First-principles data

Crystal  Symmetry  Case  measured  Functional  Remark  Result
tetragonal LaYAl2O6  P4/mmm  -  -  HSE06@PBE  -  computed band-gap energy 4.86 eV
RhAl  P3m1  -  -  DFT-PBEsol  -  mean atomic volume 14.2 Å3/atom
rock-salt LaP  Fm-3m  -  formation enthalpy -72.2 kcal/mol, or -1.57 eV/atom (NaCl type)  PET-MAD-S 1.6 (machine-learned potential)  -  E_form -1.82 eV atom⁻¹
trigonal WNb2CrN4  P-3m1  -  -  DFT-r2SCAN  not the ground state  DOS within ~0.2 eV of E_F 0.188 states/eV per atom; spin polarization near the Fermi level 9.55 %; max. atomic spin moment m_s 2.635 μB
triclinic PbGeSeS3  P1  -  -  PET-MAD-S 1.6 (machine-learned potential)  without LO-TO splitting  top zone-centre optical mode 380 cm^-1
SnWS2Se2  P-6m2  -  -  DFT-PBE  -  DOS within ~0.2 eV of E_F 0.295 states/eV per atom
monoclinic InGaPSb  Cm  -  -  r2SCAN+rVV10  -  mass per unit volume 5.197 g/cc; mean nearest-neighbour distance 2.494 angstrom; unit-cell parameter a 15.74 angstrom; cell length b 4.213 angstrom; lattice constant c 7.323 angstrom; conventional unit-cell parameter β 117.4 °
cubic SrF2  Fm-3m  +2.4% biaxial strain in the (110) plane  -  DFT (LDA)  -  computed minimum vertical band gap 6.536 eV
rhombohedral GeSiCSn  R3m  (0001) plane strained biaxially by -2%  -  DFT-PBE  -  lattice strain Δd/d_0 of the (0001) planes 0.685 %
layered perovskite Li2SrTa2O7  I4/mmm  (001) plane strained biaxially by -1.2%  unstrained Li2SrTa2O7 (I4/mmm): band gap 3.9 eV (powder, diffuse reflectance)  HSE03  -  computed band-gap energy 3.42 eV
orthorhombic BaSrZr2O6  Pmm2  ε_[001] = -2.4%, uniaxial  -  MACE-MPA-0 (machine-learned potential)  -  strain energy per atom 6.422 meV/atom; applied uniaxial stress (σ > 0 for tension) -5.680 GPa
cubic Si3N4  Fd-3m  lattice fixed to that of Ge3N4  -  DFT-PBE  -  reciprocal of the direction-averaged inverse hole effective mass 0.783 m0
orthorhombic CdZnSSe  Pmm2  (001) plane strained biaxially by -1.6%  -  Stillinger-Weber (force field)  -  mean atomic volume 23.3 Å3/atom
orthorhombic GeSi5  Imm2  -  -  DFT-PBE  -  mean atomic volume 20.9 Å3/atom
tetragonal TiVO4  I-4m2  under 16 GPa  -  DFT (LDA)  -  magnetization M 0.13 μB/atom
monoclinic NbW2Mo  Pm  +1.5% [100] uniaxial strain, lateral dimensions fixed  -  DFT-PBE  -  DOS within ~0.2 eV of E_F 0.426 states/eV per atom; average electron speed at the Fermi level 7.326 10⁵ m/s; strain energy per atom 3.873 meV/atom; applied uniaxial stress (σ > 0 for tension) 5.393 GPa
rhombohedral Ru4SnSi3  R3  -  -  B3PW91  doubtful: the step to a band edge, which was taken from another method's bands, may not hold here  computed minimum vertical band gap 1.055 eV
trigonal ZrSi3C2Ge2  P3m1  under 15 GPa  -  DFT-PBEsol  -  relative change in volume ΔV/V_0 -9.199 %
monoclinic SnSi7C8  Cm  ε_[001] = -3%, uniaxial  -  DFT-PBE  -  conduction-band effective mass 0.36 m0
tetragonal ScTaO4  P-4m2  -  -  GW (G0W0 from PBE)  -  computed band-gap energy 4.04 eV
Mn2P  P-62m  spins ferromagnetic  Mn2P (hexagonal, P-62m): ordered moment 0.02 μB (for Mn, 4.2 K, Mn I site)  DFT-PBE  -  spin polarization near the Fermi level 41.45 %; max. atomic spin moment m_s 2.570 μB
BiMn2SbO6  R3  -  -  PET-OMat-S (machine-learned potential)  -  mean atomic volume 13.1 Å3/atom
β-brass (CuZn)  Pm-3m  -  a = 2.94 Å (β-brass, CsCl type, 298 K), density 8.32 g/cm³ (zhanghengite, calculated from X-ray cell)  DFT-PBEsol  -  unit-cell parameter a 2.914 angstrom; mass per unit volume 8.648 g/cc; mean nearest-neighbour distance 2.524 angstrom
orthorhombic GaAlP2  Pmc21  ε_[001] = +2.4%, uniaxial  -  DFT-PBEsol  -  reciprocal of the direction-averaged inverse hole effective mass 0.327 m0; strain energy per atom 5.852 meV/atom; applied uniaxial stress (σ > 0 for tension) 3.836 GPa